DFT results

compound, symmetry, experimental value, functional, result
hexagonal Zr6MnAs2, P-62m, -, DFT-r2SCAN, Zr 4d projected DOS at the Fermi level (states/eV per Zr atom) 0.70; Mn 3d projected DOS at the Fermi level (states/eV per Mn atom) 0.50; As 4s projected DOS at the Fermi level (states/eV per As atom) 0.005; As 4p projected DOS at the Fermi level (states/eV per As atom) 0.073
triclinic C12H22CoN4O6, P-1, -, r²SCAN+rVV10, hydrostatic pressure coefficient of the energy gap -25.6 meV/GPa; calculated change in band gap per unit volumetric strain 0.44 eV; calculated volume deformation potential of the minimum direct band gap 0.34 eV; d(log moment)/d(log volume) -0.01; bulk modulus B 17.3 GPa
tetragonal Ba3Cu2Zn, P4/mmm, -, DFT-r2SCAN, plasma frequency ωp 3.91 eV; √⟨v_F²⟩ 4.34 ×10⁵ m/s; ρ0λ product 15.2 ×10⁻¹⁶ Ω m²; lowest free-carrier plasma energy 3.87 eV; plasma frequency along the direction where it is highest 4.00 eV; electrical resistivity times electron mean free path (ρ·λ) for transport along the best axis 14.5 ×10⁻¹⁶ Ω m²
orthorhombic NaCa3Sb2H, Immm, -, DFT-HSE06, calculated bandgap energy 1.6 eV
PaRuZn2, P21/m, -, DFT-r2SCAN, Pa 6d projected DOS at the Fermi level (states/eV per Pa atom) 0.40; Pa 5f projected DOS at the Fermi level (states/eV per Pa atom) 0.71; Ru 4d projected DOS at the Fermi level (states/eV per Ru atom) 0.23; Zn 3d projected DOS at the Fermi level (states/eV per Zn atom) 0.006
hexagonal Cs2KBi, P63/mmc, -, r²SCAN+rVV10, electron DOS effective mass 0.16 m_e; effective density of states at the conduction band edge at 300 K 1.6e+18 cm⁻³; splitting between the lowest and second-lowest conduction bands 1.69 eV; effective mass of a hole (m*h) 1.8 m_e; valence band DOS mass 4.0 m_e; NV (300 K) 2e+20 cm⁻³
AgRhO3, Pmma, -, DFT-r2SCAN, worst-axis ρ0λ 55.3 ×10⁻¹⁶ Ω m²
cubic SrLaPd4, F-43m, -, DFT-r2SCAN, plasma frequency ωp 3.64 eV; √⟨v_F²⟩ 3.84 ×10⁵ m/s; ρ0λ product 15.4 ×10⁻¹⁶ Ω m²
monoclinic barium metavanadate (BaV2O6), P21/c, "BaV2O6 (C222): formation enthalpy -2.63 eV/atom (298 K, thermochemical tables)", DFT-r2SCAN, ΔEf -2.8 eV per atom
orthorhombic EuLu2O4, Pnma, -, DFT-r2SCAN, valence-band separation Ev1 − Ev2 within the VBM spin channel 0.00 eV
orthorhombic ZrRuB4, Pbam, -, DFT-r2SCAN, electric field gradient Vzz at Zr 1.97 ×10²¹ V/m²; EFG asymmetry parameter η at the Zr site 0.98; absolute value of eQV_zz/h at the zirconium nucleus 8.39 MHz; max. NQR freq. (Zr) 2.23 MHz; electric field gradient Vzz at Ru 0.85 ×10²¹ V/m²; EFG asymmetry parameter η at the Ru site 0.22
tetragonal MgAg2Au, P4/mmm, -, DFT-r2SCAN, ⟨V_Bader⟩(Mg) 6.0 Å3; ⟨V_Bader⟩(Ag) 19.5 Å3; ⟨V_Bader⟩(Au) 24.6 Å3
ScHfNiSi2, C2/m, -, DFT-r2SCAN, absorptive part ε2 of the interband dielectric function averaged from 800 to 2500 nm 29
GdLuCu2Ge2, P3m1, -, DFT-r2SCAN, absolute value of eQV_zz/h at the lutetium nucleus 177 MHz; max. NQR freq. (Lu) 38.0 MHz
C9H12BrNO3S, P-1, -, r²SCAN+rVV10, electron effective mass along a direction 19° from [110] 5.5 m_e; electron effective mass along a direction 20° from [1−1−1] 7.0 m_e; electron effective mass along a direction 8° from [101] 33 m_e
tetragonal YScAs, I4/mmm, -, DFT-r2SCAN, CIELAB lightness 64; CIE a* 7; CIELAB b* -1; chroma (C*ab) 7